How well do first-principles methods describe CrVO4-type InPO4?

Volume
- calculated, DFT (r2SCAN): 12.16 Å³/atom
- calculated, DFT (PBE): 12.7 Å³/atom
- calculated, optB86b-vdW: 12.23 Å³/atom
- calculated, HSEsol: 11.93 Å³/atom
- calculated, B3LYP: 12.61 Å³/atom
- calculated, DFT (LDA): 11.78 Å³/atom
- calculated, PET-OMAD-S (machine-learned potential): 12.24 Å³/atom
- calculated, r2SCAN+U: 12.16 Å³/atom
- calculated, CHGNet 0.3.0 (machine-learned potential): 12.65 Å³/atom
- calculated, r2SCANh: 12.07 Å³/atom
- calculated, DFT (PBEsol): 12.21 Å³/atom
- calculated, PET-OMat-S+D3(BJ) (machine-learned potential): 12.33 Å³/atom
- calculated, hybrid DFT (HSE06): 12.26 Å³/atom
- calculated, r2SCAN+rVV10: 11.98 Å³/atom
- lab: 11.75 Å³/atom (diffraction)

Bulk modulus
- calculated, DFT (PBE): 88 GPa
- calculated, hybrid DFT (HSE06): 99 GPa
- calculated, PET-OMAD-S (machine-learned potential): 90.51 GPa
- calculated, DFT (r2SCAN): 101 GPa
- calculated, r2SCAN+rVV10: 104 GPa
- calculated, DFT (PBEsol): 94.43 GPa
- lab: 97 GPa (powder, synchrotron XRD in a diamond anvil cell)

Density
- calculated, optB86b-vdW: 4.75 g/cm³
- calculated, DFT (PBE): 4.57 g/cm³
- calculated, r2SCANh: 4.81 g/cm³
- calculated, r2SCAN0: 4.86 g/cm³
- calculated, HSEsol: 4.87 g/cm³
- calculated, hybrid DFT (HSE06): 4.73 g/cm³
- calculated, DFT (r2SCAN): 4.78 g/cm³
- calculated, B3LYP: 4.6 g/cm³
- calculated, DFT (PBEsol): 4.756 g/cm³
- calculated, r2SCAN+rVV10: 4.85 g/cm³
- calculated, r2SCAN+U: 4.78 g/cm³
- lab: 4.9 g/cm³ (orthorhombic, 298 K)
- lab: 4.91 g/cm³ (orthorhombic, calculated from lattice parameters)

Band gap
- calculated, DFT (r2SCAN): 3.31 eV
- calculated, r2SCANh: 4.32 eV
- calculated, r2SCAN+rVV10: 3.34 eV
- calculated, hybrid DFT (HSE06): 4.48 eV
- calculated, PBE0: 5.22 eV
- calculated, PBEsol-1/2: 5.05 eV
- calculated, GW (G0W0@r2SCAN): 5.64 eV
- calculated, optB86b-vdW: 2.49 eV
- calculated, DFT (PBEsol): 2.52 eV
- calculated, B3LYP: 4.53 eV
- calculated, DFT (LDA): 2.46 eV
- calculated, GW (G0W0@PBEsol): 5.02 eV
- calculated, DFT (PBE): 2.34 eV
- calculated, DD-RSH-CAM: 6.95 eV
- lab: 4.5 eV (orthorhombic)